First-principles data

With GGA-PBEsol, we obtain for PbGa2Te4 in I-4m2 (at 3 GPa) a lattice constant a of 5.851 Å, a lattice constant c of 11.34 Å, a density of 7.332 g/cm³, a mean distance to the nearest neighbour of 2.751 Å and a mean distance from the Ga site to its 6 nearest neighbours of 2.859 Å.
Calculations on orthorhombic InB$_7$N$_8$ in #35 (pressure: 8 GPa) with rev-vdW-DF2 yield a lattice constant a of 5.304 Å, a lattice constant b of 11.39 Å, a lattice constant c of 4.559 Å, a density of 3.648 g/cm³, a mean distance to the nearest neighbour of 1.487 Å and a shortest distance from B to its first shell of neighbours of 1.365 Å.
With GGA-PBEsol, we obtain for orthorhombic RuRhCo$_2$Al$_4$ in #25 a lattice constant a of 2.927 Å, a lattice constant b of 4.096 Å, a lattice constant c of 16.36 Å, a density of 7.277 g/cm³, a mean distance to the nearest neighbour of 2.477 Å and a shortest distance from Rh to its first shell of neighbours of 2.510 Å.
With PBE+D3(BJ), we obtain for rhombohedral BiSbSe$_2$Te in #160 (under biaxial strain of -1.5% in the (0001) plane) a lattice constant a of 4.109 Å, a lattice constant c of 29.23 Å, a density of 7.184 g/cm³, a mean distance to the nearest neighbour of 2.893 Å, a shortest distance from Sb to its first shell of neighbours of 2.810 Å and a longest distance from Sb to its first shell of neighbours of 3.125 Å. Measurements on unstrained BiSbSe2Te (R3m) find a = 4.16, c = 29.41 Å (powder XRD of crushed crystals).
Calculations on Cr3WMo2N6 in Cm (-3% uniaxial strain along [010]) with GGA-PBEsol yield a lattice constant a of 11.88 Å, a lattice constant b of 2.680 Å, a lattice constant c of 7.287 Å, a density of 9.678 g/cm³, a mean distance to the nearest neighbour of 2.033 Å and a shortest distance from Mo to its first shell of neighbours of 2.038 Å.
With r2SCAN meta-GGA, we obtain for cubic AgCu$_2$Sb in #216 (pressure: 6 GPa) a lattice constant a of 6.315 Å, a density of 9.408 g/cm³ and a mean distance to the nearest neighbour of 2.735 Å.
Calculations on Mn6GaSn in P-6m2 (+1.6% uniaxial strain along [0001]) with GGA-PBEsol yield a lattice constant a of 5.217 Å, a lattice constant c of 4.234 Å, a density of 8.620 g/cm³, a mean distance to the nearest neighbour of 2.476 Å, a shortest distance from Ga to its first shell of neighbours of 2.613 Å and a longest distance from Ga to its first shell of neighbours of 2.627 Å.
With GGA-PBEsol, we obtain for monoclinic Mg$_2$InAl$_3$O$_8$ in #8 a lattice constant a of 16.77 Å, a lattice constant b of 3.176 Å, a lattice constant c of 5.536 Å, a density of 4.223 g/cm³, a mean distance to the nearest neighbour of 1.909 Å and a β of the conventional cell of 96.66 °.